Computed values

Task: estimate the rev-vdW-DF2 result for HfSnSe<sub>2</sub>Te<sub>2</sub> (space group P-3m1) (uniaxial strain ∥ [0001]: -2.4%).
Answer: min. optical phonon freq. at Γ (imag. as negative) 21.72 cm⁻¹

Q: What does hybrid DFT (HSE06) give for TiTa2Mn (space group P4/mmm)?
A: The C13 is 128.1 GPa, the C33 is 288.5 GPa, the C44 is 117.4 GPa, the Poisson's ratio from the Hill-averaged bulk and shear moduli is 0.271, the polycrystalline longitudinal elastic wave velocity v<sub>l</sub> is 5.252 km s⁻¹ and the v<sub>t</sub> (polycrystal) is 2.946 km s⁻¹.

Q: What does DFT (LDA) give for Ge4I3Br5 (space group Cm) (remark: doubtful)?
A: The hole eff. mass (directional harmonic avg.) is 1.000 m_0.

Q: What does AM05 give for MoAlC (space group P4/nmm) (cell parameters taken from NbAlC)?
A: The mean density of states in a window of roughly ±0.2 eV centred on E<sub>F</sub> is 0.492 states/eV per atom.

Q: What does r2SCAN-L give for Sc<sub>2</sub>N (space group I4<sub>1</sub>/amd)?
A: The mean density of states in a window of roughly ±0.2 eV centred on E<sub>F</sub> is 0.978 states/eV per atom.

Experimentally, ZrSe2 (P-3m1) has a band gap of 1.18 eV.
Task: estimate the DFT (LDA) result for ZrSe<sub>2</sub> (zirconium diselenide) (space group Pbca).
Answer: calculated electronic band gap 0.3 eV

Q: What does DFT (r2SCAN) give for Cs<sub>2</sub>SeI<sub>4</sub> (space group I4/mmm) (+3% (001) biaxial strain, out-of-plane dimension fixed)?
A: The min. optical phonon freq. at Γ (imag. as negative) is 18.27 cm⁻¹, the average high-frequency dielectric constant is 3.321 and the n<sub>∞</sub> (orientational average) is 1.822.

Task: estimate the r2SCAN+rVV10 result for TiPt<sub>2</sub>Se<sub>4</sub>Te<sub>2</sub> (space group P-3m1) (remark: doubtful: it includes the strain energy of another functional's geometry).
Answer: E<sub>form</sub> -0.7 eV atom⁻¹

Task: estimate the BLYP result for CuSbTe (space group Pnma).
Answer: average volume per atom 32 Å^3/atom

Q: What does DFT (PBEsol) give for ZnTe (space group P6422) (+1.5% uniaxial strain along [0001])?
A: The E<sub>strain</sub> is 1.188 meV per atom and the longitudinal stress in uniaxial tension (+) or compression (−) is 1.019 GPa.

Q: What does r2SCAN+D3(BJ) give for TaV<sub>3</sub>S<sub>4</sub>Se<sub>4</sub> (space group P3m1) (remark: doubtful)?
A: The E<sub>form</sub> is -1.0 eV atom⁻¹.

Q: What does rVV10 give for Li<sub>2</sub>TeIBr<sub>5</sub> (space group Cm) (uniaxial strain ∥ [100]: +2%) (remark: without LO-TO splitting)?
A: The maximum zone-center phonon frequency (no LO-TO splitting) is 262 cm⁻¹.